Simulation summary

formula	space group	system	functional	remark	result	observed
ZnAgY<sub>4</sub>	P4/mmm, #123	-	vdW-DF-C09	-	volume 25.2 Å³ per atom	-
Ti<sub>2</sub>N<sub>2</sub>S	Cmc2<sub>1</sub>, #36	-	r2SCAN	-	lattice constant a 11.41 Å; lattice constant b 5.934 Å; lattice constant c 5.331 Å; density 2.868 g/cm³; mean distance to the nearest neighbour 1.975 Å; shortest distance from Ti to its first shell of neighbours 1.897 Å	-
ordered In<sub>0.5</sub>Ga<sub>0.5</sub>Bi	I-42d, #122	(001) plane strained biaxially by +1.2%	PBEsol	-	density of states within about 0.2 eV of the Fermi level 0.087 states/eV per atom; energy relative to the unstrained cell 1.345 meV/atom; mean in-plane stress, positive in tension 0.576 GPa	-
Mn<sub>6</sub>S<sub>3</sub>SeTe<sub>2</sub>	Cm, #8	using the Zn<sub>6</sub>S<sub>3</sub>SeTe<sub>2</sub> cell parameters	PBEsol	-	mean distance from the Mn site to its 4 nearest neighbours 2.479 Å	-
PtZrSe<sub>3</sub>Te	Cm, #8	-	rev-vdW-DF2	-	formation energy -0.73 eV per atom	-
AlGaZn<sub>4</sub>O<sub>7</sub>	P6<sub>3</sub>/mmc, #194	using the Zn<sub>4</sub>InAlO<sub>7</sub> cell parameters	mBJ	-	electron effective mass 0.40 electron masses	-
HP1-SiS2	P21/c	-	HSE06+D3	-	electron effective mass 0.64 electron masses	-
BiKSTe	Cm, #8	-	PBEsol	-	energy relative to the R3m order with 33% unlike pairs 92.39 meV/atom	-
MoBaF<sub>6</sub>	R-3, #148	-	LDA	-	spin polarisation near the Fermi level 100 %; largest spin moment on one atom 1.613 μB	-
Bi<sub>5</sub>InBa<sub>2</sub>	I4mm, #107	-	PBEsol	-	formation energy -0.52 eV per atom	-
CdS	P3<sub>1</sub>21, #152	-	rMS-RPBEl	-	volume 23.1 Å³ per atom	CdS (F-43m): volume = 24.81 Å³/atom (diffraction)
NaZn2AlSe4	Ama2	-	PET-OMAD-S (machine-learned potential)	-	formation energy -0.73 eV per atom	-
AuCu3-type Sn<sub>3</sub>Y	-	-	LDA (VWN)	doubtful	density of states within about 0.2 eV of the Fermi level 0.492 states/eV per atom	-
Hg2SnS2Te	I4/mmm	at 1.5 GPa	EV93	-	density of states within about 0.2 eV of the Fermi level 0.261 states/eV per atom	-
Cd4SnSe2Te3	Imm2	-	PBEsol	-	density of states within about 0.2 eV of the Fermi level 0.183 states/eV per atom	-
NbNi<sub>2</sub>Ge<sub>2</sub>	I4/mmm, #139	-	PET-OMat-S (machine-learned potential)	-	elastic constant C44 53.10 GPa; Poisson's ratio (Hill average) 0.375; longitudinal speed of sound in a polycrystal 5.271 km/s; transverse speed of sound in a polycrystal 2.360 km/s; elastic Debye temperature 327.6 K	-